Simulation summary

SnBa2 (#62) was studied in PBE, where its cell volume per atom equals 45.0 Å3/atom.

rutile TaO2 (#136) was studied in PW91, where its cell volume per atom equals 12.0 Å3/atom. When TaO2 (I41/a) is measured, the volume is 11.31 Å³/atom (diffraction).

LuTaO4 (Pc) was studied in PBEsol, where its cell volume per atom equals 12.0 Å3/atom. Experimentally, LuTaO4 (P2/c) has a volume of 11.92 Å³/atom (diffraction).

ordered InSb0.5As0.5 (#115) (+1% biaxial strain parallel to (001)) was studied in PET-OMAD-S (machine-learned potential), where its cell volume per atom equals 31.6 Å3/atom.

Within PET-OMAD-S (machine-learned potential), WSe3 (#191) is found to have a cell volume per atom of 31.5 Å3/atom.

Within PET-OMat-S (machine-learned potential), PbCsCl3 (#38) is found to have a cell volume per atom of 36.8 Å3/atom. In the lab, PbCsCl3 (Pm-3m) shows a volume of 35.22 Å³/atom (diffraction).

Within SevenNet-l3i5 (machine-learned potential), Co2PtPdO4 (#12) (-2% biaxial strain parallel to (010)) is found to have a cell volume per atom of 10.7 Å3/atom.

Within PBE, W3Mo (R-3m) is found to have a cell volume per atom of 16.1 Å3/atom.

Within MACE-MPA-0+D3(BJ) (machine-learned potential), ordered Al0.25Ga0.75Sb (#215) is found to have a cell volume per atom of 28.8 Å3/atom.

Hg3Te2S (#139) (P = 3 GPa) was studied in PBEsol, where its cell volume per atom equals 24.0 Å3/atom.

CuAgZr2Si4 (#115) (uniaxial strain ε = -1% along [110]) was studied in PET-OMat-S (machine-learned potential), where its cell volume per atom equals 16.3 Å3/atom.

δ-MgB2H8 (+0.5% biaxial strain parallel to (100)) was studied in r2SCAN, where its cell volume per atom equals 8.5 Å3/atom.

TiZr3O6S2 (#6) was studied in r2SCAN, where its cell volume per atom equals 14.4 Å3/atom.

Zn3S2Se (C222) was studied in PBE, where its cell volume per atom equals 19.2 Å3/atom.

Within r2SCAN, NbTaK2O6 (#225) (P = 7.5 GPa) is found to have a cell volume per atom of 12.5 Å3/atom.

C15 MgZn2 (Fd-3m) (started as Fd-3m) was studied in PBE, where its cell volume per atom equals 16.7 Å3/atom. Experiment gives MgZn2 (P63/mmc) a volume of 16.23 Å³/atom (diffraction).

Hf2Si (#166) was studied in PBE, where its cell volume per atom equals 21.0 Å3/atom.

Within SevenNet-l3i5 (machine-learned potential), MoP (P-6m2) (-2% biaxial strain in the (10-10) plane) is found to have a cell volume per atom of 14.4 Å3/atom. In the lab, unstrained MoP (P-6m2) shows a volume of 14.35 Å³/atom (diffraction).

Sn2ZrSr3O9 (#164) was studied in rigid-ion Morse (force field), where its cell volume per atom equals 13.8 Å3/atom.

δ3-MoN (uniaxial strain ε = -2% along [0001]) was studied in r2SCAN, where its cell volume per atom equals 10.0 Å3/atom. Experiment gives unstrained MoN (P63mc) a volume of 10.01 Å³/atom (diffraction).

Within PBE, GaMnPt2 (#225) is found to have a cell volume per atom of 15.0 Å3/atom.

CrN (#187) was studied in PET-MAD-S 1.6 (machine-learned potential), where its cell volume per atom equals 8.1 Å3/atom. In the lab, CrN (Fm-3m) shows a volume of 8.92 Å³/atom (diffraction).

Au3PtZrLu (#8) (P = 4 GPa) was studied in PBE, where its cell volume per atom equals 18.8 Å3/atom.

cubic HfPbO3 (#221) (starting from the Pm-3m structure) was studied in PBE, where its cell volume per atom equals 14.4 Å3/atom. In experiments on HfPbO3 (Pbam), the volume is 14.10 Å³/atom (100 K, diffraction).

ordered Ge0.5Si4.5C (#156) was studied in PET-MAD-S 1.6 (machine-learned potential), where its cell volume per atom equals 17.1 Å3/atom.

TaSi5C5Sn (#143) (uniaxial strain ε = -3% along [11-20]) was studied in PBE, where its cell volume per atom equals 12.3 Å3/atom.

Within PET-MAD-S 1.6 (machine-learned potential), InAuO3 (#15) (-2% biaxial strain parallel to (010)) is found to have a cell volume per atom of 13.0 Å3/atom.

Within AM05, MoHfN2 (#187) is found to have a cell volume per atom of 10.7 Å3/atom.

AlInPAs (#160) (-1.5% biaxial strain parallel to (0001)) was studied in PBEsol, where its cell volume per atom equals 23.6 Å3/atom.

Within PBE, TiSnBa2O6 (#123) is found to have a cell volume per atom of 14.1 Å3/atom.

Within GFN1-xTB (tight binding), NbMoS4 (#187) is found to have a cell volume per atom of 17.0 Å3/atom.

stannite-type SnZnCu2Se4 (+0.5% biaxial strain parallel to (100)) was studied in PET-MAD-S 1.6 (machine-learned potential), where its cell volume per atom equals 23.3 Å3/atom. Experimentally, unstrained SnZnCu2Se4 (I-42m) has a volume of 22.93 Å³/atom (diffraction).